| Crystal | Symmetry | System | Theory | Vacuum work function [eV] | experiment |
|---|---|---|---|---|---|
| TbPtIn(303̄2) slab | P6̄2m, No. 189 | - | DFT (r2SCAN) | 3.72 | - |
| AlZr₃N₄(110) slab | Pm3̄m, No. 221 | - | DFT (r2SCAN) | 2.54 | - |
| Hf₃C₂O(102̄) slab | C2/m, No. 12 | - | r2SCAN+rVV10 | 2.61 | - |
| MgSn(100) slab | P4/mmm, No. 123 | - | DFT (r2SCAN) | 3.90 | - |
| Sc₂N(101̄7) slab | R3̄m, No. 166 | - | r2SCAN+rVV10 | 3.11 | - |
| SrLa3Te4 | Cmmm | (201) surface | r2SCAN+rVV10 | 2.80 | - |
| NbMo₄(011̄8) slab | R3̄m, No. 166 | - | DFT (r2SCAN) | 4.27 | - |
| Zr₂NiP(111) slab | P2₁/m, No. 11 | non-spin-polarized | DFT (r2SCAN) | 3.79 | - |
| IrSi(110) slab | P2₁3, No. 198 | - | DFT (r2SCAN) | 4.98 | IrSi (Pnma): work function = 5.08 eV (photoemission in UHV) |
| Co₄Be₃B(104) slab | P4/mmm, No. 123 | - | DFT-PBEsol | 5.09 | - |
| YSbTe(102) slab | Pnma, No. 62 | - | r2SCAN+rVV10 | 4.85 | - |
| Nb₂Co(211) slab | I4/mcm, No. 140 | non-spin-polarized | DFT (r2SCAN) | 4.27 | - |
| Sc6Ni5 | Immm | (001) surface, no spin | DFT (r2SCAN) | 3.07 | - |
| Mo5GaC2 | Immm | (121) surface | DFT (r2SCAN) | 4.44 | - |
| ScW₂(331) slab | Fd3̄m, No. 227 | - | DFT (r2SCAN) | 3.57 | - |
| Mo₄Ru(123̄5) slab | R3̄m, No. 166 | - | DFT (r2SCAN) | 4.15 | - |
| CoPdSb₂(011̄1) slab | P3̄m1, No. 164 | - | r2SCAN+rVV10 | 4.68 | - |
| Pt2Mo-type MoNi₂(015) slab | - | non-spin-polarized | r2SCAN+rVV10 | 4.97 | - |
| NiHf₂N₂(001) slab | I4/mmm, No. 139 | non-spin-polarized | DFT (r2SCAN) | 3.12 | - |
| In₆ReO₁₂(0001) slab | R3̄, No. 148 | - | DFT (r2SCAN) | 4.61 | - |
| Er₃TlS(301) slab | Pnma, No. 62 | - | DFT (r2SCAN) | 3.31 | - |
| MgNiIn₄(110) slab | I4/mcm, No. 140 | non-spin-polarized | r2SCAN+rVV10 | 4.01 | - |
| NaB₆(111) slab | Pm3̄m, No. 221 | - | DFT-PBEsol | 5.23 | - |
| Y₃Rh₃Ga₈(123) slab | Immm, No. 71 | - | DFT (r2SCAN) | 4.16 | - |
| SrPtAs(201) slab | P2₁3, No. 198 | - | r2SCAN+rVV10 | 3.49 | - |
| Zr₂NiAl₃(112̄0) slab | R3̄m, No. 166 | non-spin-polarized | DFT-PBEsol | 4.19 | - |
| Sr₂Ga(001) slab | C2/m, No. 12 | - | r2SCAN+rVV10 | 2.56 | - |
| TcCo₂Ga₄(111) slab | P4/mmm, No. 123 | - | DFT (r2SCAN) | 4.24 | - |
| SmCuIn₂(001) slab | I4/mmm, No. 139 | - | DFT (r2SCAN) | 4.15 | - |
| MgAg₃Sn(131) slab | Cmcm, No. 63 | - | DFT (r2SCAN) | 4.10 | - |
| Ti₄Al₅(110) slab | I4/mmm, No. 139 | - | DFT (r2SCAN) | 4.41 | - |
| In₄BiP₃(010) slab | Amm2, No. 38 | - | r2SCAN+rVV10 | 4.09 | - |